Simulation summary

compound; space group; case; functional; remark; highest zone-center phonon frequency [cm-1]; experiment
Au2CdSiSe4; I-4; -; PET-MAD-S 1.6 (machine-learned potential); without LO-TO splitting; 365; -
AuIn5S8; #216; -; PBE; without LO-TO splitting; 342; -
Al2AsGaSb2; #44; -; LDA; without LO-TO splitting; 354; -
CdTe2Zn; #160; biaxially strained by -1.5% in the (0001) plane; bond-order (force field); without LO-TO splitting; 231; -
GeSi; #164; biaxially strained by -1.2% in the (0001) plane; Tersoff (force field); without LO-TO splitting; 521; Si0.5Ge0.5 (diamond-type random alloy, Fd-3m): highest zone-centre phonon = 490 cm⁻¹ (film, 300 K, Raman scattering)
CrMoO6; #99; -; r2SCAN; without LO-TO splitting; 1063; -
GeYSbS4; I-4m2; -; PBE; without LO-TO splitting; 248; -
NbO3Pb; #221; -; MACE-MPA-0 (machine-learned potential); without LO-TO splitting; 409; -
Hf3Zr3RuN7; I4mm; -; PET-OMAD-S (machine-learned potential); without LO-TO splitting; 743; -
BaPbNb2O6; P4/mmm; -; PBEsol; without LO-TO splitting; 582; -
3R-tungsten disulphide; #160; -; rVV10; without LO-TO splitting; 412; WS2 (P63/mmc): highest zone-centre phonon = 438 cm⁻¹ (at 300 K, by infrared reflectance, on a pressed pellet)
HgTe2Zn; #160; biaxially strained by -1.2% in the (0001) plane; PBEsol; without LO-TO splitting; 176; -